DFT results

When TiCr5 in C2/m is calculated with TASK, the calculated bandgap is 0.0 eV.

When InGeTe2 in R-3m, No. 166 (+0.5% uniaxial deformation along [1-100]) is calculated with r2SCAN+SOC, the calculated bandgap is 0.0 eV.

When Ga7P3As3Sb in R3m, No. 160 (+1.2% uniaxial deformation along [0001]) is calculated with r2SCAN meta-GGA (remark: doubtful: the gap is so narrow that the bands may be crossed or inverted), the calculated bandgap is 0.1 eV.

When Pb5Si3 in Cm is calculated with HSE06 hybrid DFT, the calculated bandgap is 0.0 eV.

We ran MS0 on the sodium gallium lead oxide NaGaPbO4 in I-4, No. 82 (at the lattice parameters of NaGaGeO4) and found that its calculated bandgap is 1.8 eV.

When RbPBr6 in C2/m is calculated with TPSSh, the calculated bandgap is 1.4 eV.

When BeZn2Se2Te in P3m1, No. 156 is calculated with HSE06 hybrid DFT, the calculated bandgap is 2.4 eV.

As measured, CdTe (P63mc) has a band gap of 1.47 eV (film, UV-Vis absorption). We ran B1WC on wurtzite cadmium telluride in P6_3mc, No. 186 (applied [11-20]–[1-100] shear of +4.5%) and found that its calculated bandgap is 1.5 eV.

When CeCuGe in P63/mmc (+1.6% biaxial strain in the (0001) plane) is calculated with HSE06 hybrid DFT, the calculated bandgap is 0.0 eV.

We ran DFT (PBEsol) on AuAlSe2O8 in C2/m, No. 12 (remark: doubtful: two programs disagree under PBEsol) and found that its calculated bandgap is 1.7 eV.

When the zirconium titanium palladium silicide ZrTi2Pd3Si3 in P3m1, No. 156 is calculated with WC, the calculated bandgap is 0.8 eV.

When NiAl2 in Cmmm is calculated with DFT (PBEsol), the calculated bandgap is 0.0 eV.